Calculated properties

Formula  Symmetry  Theory  Remark  Result  experiment
NbMoCSi  P3m1  r2SCAN meta-GGA  -  resistivity–mean free path product in the basal plane 12.78 10⁻¹⁶ Ω m²; ρ × λ parallel to the c axis 11.71 10⁻¹⁶ Ω m²  -
Ti₂NbRu₃  P4/mmm  PET-OMat-S (machine-learned potential)  -  lowest zone-center optical phonon frequency (negative if imaginary) 104.9 cm⁻¹  -
ordered InP₀.₅As₀.₅  I4̄2d  GFN1-xTB (tight binding)  -  bulk modulus B0 60 GPa  -
cubic boron monoarsenide  -  r2SCAN meta-GGA  -  hole effective mass (harmonic mean over directions) 0.219 m0  -
D022 tantalum trialuminide  -  DFT (PBEsol)  doubtful  ρ(300 K) 23.7 micro-ohm cm  resistivity = 141.9 μΩ cm
ordered CuI₀.₅Br₀.₅  P4̄m2  DFT (PBEsol)  -  crystal density 5.766 g/cm3; mean distance to the closest neighbouring atom 2.478 Å; average bond length from Br to its 4 closest atoms 2.455 Å; average bond length from I to its 4 closest atoms 2.546 Å  -
rock-salt magnesium selenide  -  PET-OMAD-S (machine-learned potential)  -  atomic volume 20.2 Å³ per atom  -
NiRuAl₂  P4/mmm  PBE+SOC  -  D(E) averaged from about 0.2 eV below to about 0.2 eV above EF 0.350 states/eV per atom; average band velocity magnitude at EF 5.296 10⁵ m/s  -
RuAl6  R-3  PET-MAD-S 1.6 (machine-learned potential)  -  atomic volume 14.6 Å³ per atom  -
plumbous fluoride  Fm3̄m  DFT (PBE)  -  bulk modulus B0 67 GPa  bulk modulus = 63 GPa (at 296 K, from adiabatic elastic data)
rock-salt scandium monoarsenide  Fm3̄m  DFT (PBEsol)  -  ΔHf -1.41 eV per atom  formation enthalpy = -65.2 kcal/mol (NaCl structure)
Zr₂TaC₃  I4/mmm  optB88-vdW  doubtful: it includes the strain energy of another functional's geometry  ΔHf -0.95 eV per atom  -